| formula | symmetry | system | functional | remark | result | measured |
|---|---|---|---|---|---|---|
| Sc2Ir3PdSi4 | P-4m2 | on the lattice of La2Ir3PdSi4 | HSE | - | computed band gap 0.0 eV | - |
| TaRh | P4/nmm | - | PET-OMat-S (machine-learned potential) | without LO-TO splitting | top optical phonon 197 cm-1 | - |
| Ti8Ru | I4/mmm | at 12 GPa | SOGGA11 | - | density of states within about 0.2 eV of the Fermi level 1.727 states/eV per atom | - |
| orthorhombic CuO2F | C2221, No. 20 | - | LDA | - | density of states within about 0.2 eV of the Fermi level 0.206 states/eV per atom | - |
| trigonal SrTiV2O8 | P-3m1, No. 164 | ε_biax = +3.6% in the (11-20) plane | r²SCAN | - | energy relative to the unstrained cell 13.98 meV/atom; mean in-plane stress, positive in tension 4.344 GPa | - |
| rhombohedral ordered Cd0.2Zn0.8S0.4Se0.6 | R3m, No. 160 | - | Stillinger-Weber (force field) | - | lowest optical phonon at the zone centre (negative if imaginary) 48.56 cm⁻¹ | - |
| orthorhombic Ti3Nb3Ge4 | Amm2, No. 38 | - | r²SCAN | - | longest distance from Nb to its first shell of neighbours 2.742 Å | - |
| trigonal MgPb3Sn2S6 | P3m1, No. 156 | - | GGA-PBEsol | - | volume 24 Å³/atom | - |
| Zr3Pt2Si4 | C2/m | +1.5% biaxial strain in the (010) plane | revTPSS | - | density of states within about 0.2 eV of the Fermi level 0.303 states/eV per atom; energy relative to the unstrained cell 5.433 meV/atom; mean in-plane stress, positive in tension 3.386 GPa | - |
| orthorhombic Fe3Ni | Immm, No. 71 | - | PET-OMat-S (machine-learned potential) | - | volume 12 Å³/atom | - |
| fluorite-type PtSn2 | Fm-3m, No. 225 | ε_biax = +1.5% in the (111) plane | MS1 | - | volume 23 Å³/atom | unstrained PtSn2 (Fm-3m): volume = 22.19 Å³/atom (diffraction) |
| Te2Se | P63mc | +1.5% uniaxial strain along [0001] | r2SCAN+rVV10 | doubtful | hole mass (harmonic mean over directions) 0.318 m_e | - |
| trigonal Ta2Ru | P-3m1, No. 164 | - | MACE-MPA-0 (machine-learned potential) | - | energy of formation -0.3 eV/atom | - |
| KAg2AuS2 | C2/c | - | r²SCAN | - | mean electron mass 0.41 m_e | - |
| orthorhombic MnCo4MgAl2 | Pmmm, No. 47 | - | PET-OMat-S (machine-learned potential) | without LO-TO splitting | top optical phonon 399 cm-1 | - |
| cubic CrMn2Pt | Fm-3m, No. 225 | using the CrMn2Co cell parameters | r²SCAN | doubtful | density of states within about 0.2 eV of the Fermi level 0.582 states/eV per atom; mean Fermi velocity 3.490 10⁵ m/s; spin polarisation near the Fermi level 39.93 %; shear modulus (Hill average) 83.49 GPa; Young's modulus (Hill average) 218.8 GPa; elastic constant C11 235.7 GPa | - |
| Ba2InBi5 | I4mm | - | GGA-PBEsol | - | lowest optical phonon at the zone centre (negative if imaginary) 19.52 cm⁻¹ | - |
| cubic Ag2HfWO6 | Fm-3m, No. 225 | - | WC | - | computed band gap 1.6 eV | - |
| orthorhombic Ca4TiSiO8 | Cmmm, No. 65 | - | B3LYP | - | computed smallest direct gap 4.728 eV | - |
| C22H14N2 | P21/c | - | r2SCAN+D3(BJ) | - | mean electron mass 1.48 m_e | - |
| triclinic C18H10Cl2O2S2 | P-1, No. 2 | - | vdW-DF-cx | doubtful | hole mass (harmonic mean over directions) 7.321 m_e | - |
| tetragonal ScB4N5 | I-4, No. 82 | - | SevenNet-l3i5 (machine-learned potential) | - | volume 7 Å³/atom | - |
| trigonal ordered SnW0.5Mo0.5Se4 | P3m1, No. 156 | sheared by +2.25% between the [0001] and [1-100] axes | HSE | - | density of states within about 0.4 eV of the Fermi level 0.154 states/eV per atom | - |
| trigonal Nb2Ti4Cu3 | P-3m1, No. 164 | - | r²SCAN | - | density of states within about 0.2 eV of the Fermi level 0.839 states/eV per atom | - |